First-principles data

Compound, Symmetry, System, Theory, Remark, Result, experiment
monoclinic iron orthoniobate, P2/c, -, mBJ, -, calculated band gap 1.9 eV, "optical gap 2.04 eV (monoclinic, powder, diffuse reflectance)"
monoclinic antimony oxysulfide, C2/m, -, OFR2, -, harmonic average of the effective mass of holes over crystal directions 1.574 m_0, -
trigonal Ga3AlTeSe3, P3m1, -, PET-OMAD-S+D3(BJ) (machine-learned potential), -, second-order elastic constant C44 13.15 GPa; Voigt-Reuss-Hill Poisson ratio ν_VRH 0.261, -
orthorhombic AlMo5, Cmmm, under biaxial strain of -0.75% in the (010) plane, DFT (r2SCAN), -, density of states within about 0.2 eV of the Fermi energy 0.765 states/eV per atom; E_strained − E_unstrained 1.771 meV atom⁻¹; average in-plane stress (σ_xx + σ_yy)/2 (tensile > 0) -2.416 GPa, -
magnesium dichloride, -, "sheet, in-plane ε_xx = ε_yy = +1%", DFT (r2SCAN), -, E_strained − E_unstrained 0.910 meV atom⁻¹; mean in-plane 2D stress (positive = tensile) 0.522 N/m, -
tetragonal Sr3Sc2O6, I4/mmm, -, MACE-MPA-0 (machine-learned potential), -, VRH shear modulus G 50.11 GPa; Hill-averaged Young's modulus 128.9 GPa; second-order elastic constant C11 160.8 GPa; second-order elastic constant C12 100.4 GPa; second-order elastic constant C13 54.92 GPa; second-order elastic constant C33 167.9 GPa, -
orthorhombic Ca3AlNSb2, Immm, -, MS1, -, enthalpy of formation -0.9 eV/atom, -
trigonal Cs2NaAlI6, P-3m1, -, DFT-LDA, -, harmonic average of the effective mass of holes over crystal directions 1.073 m_0, -
VTe2, P-3m1, -, DFT (r2SCAN), -, total magnetic moment per atom 0.4 μB per atom, -
tetragonal diplatinum silicide, -, -, vdW-DF-cx, -, second-order elastic constant C13 182.4 GPa; second-order elastic constant C33 254.4 GPa; second-order elastic constant C44 58.32 GPa; Voigt-Reuss-Hill Poisson ratio ν_VRH 0.372; longitudinal wave speed c_L in a polycrystal 4.517 km/s; shear sound speed (polycrystalline) 2.038 km/s, -
orthorhombic ordered NbSe0.5S0.5, Pmm2, "Pmm2 ordering, 25% unlike pairs", OFR2, -, calculated band gap 0.0 eV, -
tetragonal Pb3CdSe4, P4/mmm, -, MACE-MPA-0 (machine-learned potential), -, lowest optical phonon frequency at Γ (imaginary shown as negative) -50.65 cm-1, -
hexagonal Ni6ZnSn, P-6m2, -, DFT (r2SCAN), -, calculated band gap 0.0 eV, -
CuTi2Sb3, P-4m2, -, DFT (PBEsol), -, mean atomic volume 19 Å^3/atom, volume 22.18 Å³/atom (diffraction)
monoclinic MoW5Ir4Ni2, Cm, under biaxial strain of +1.2% in the (001) plane, PET-OMAD-S (machine-learned potential), -, E_strained − E_unstrained 4.671 meV atom⁻¹; average in-plane stress (σ_xx + σ_yy)/2 (tensile > 0) 4.386 GPa, -
trigonal magnesium hexafluorogermanate, P-31c, -, DFT (PBEsol), -, m_e* 0.62 m_0, -
trigonal TiNb2S2Se4, P3m1, -, rev-vdW-DF2, -, mean atomic volume 21 Å^3/atom, -
rhombohedral V3Cr3Sb2, R32, -, RPA@r2SCAN, -, enthalpy of formation -0.1 eV/atom, -
BeAg2GeSe4, Fmm2, -, MS-PBEl, doubtful: it includes the strain energy of another functional's geometry, energy relative to the ordered I-4 structure 54.69 meV atom⁻¹, -
1T-tantalum(IV) sulfide, -, -, r2SCAN+D3(BJ), -, density of states within about 0.4 eV of the Fermi energy 0.459 states/eV per atom; relative energy E_rel (reference: Fmm2 structure) 10.92 meV atom⁻¹, -
orthorhombic C6H18AlCl3N2, Pnma, -, r2SCAN+D3(BJ), -, m_e* 1.17 m_0, -
IrGe4, P3121, -, DFT (r2SCAN), -, mean atomic volume 18 Å^3/atom, -
trigonal BaSrHg2P2, P-3m1, -, hybrid DFT (HSE06), -, calculated band gap 0.0 eV, -
orthorhombic MgZnHg2SeTe3, Aem2, -, DFT (r2SCAN), -, enthalpy of formation -0.6 eV/atom, -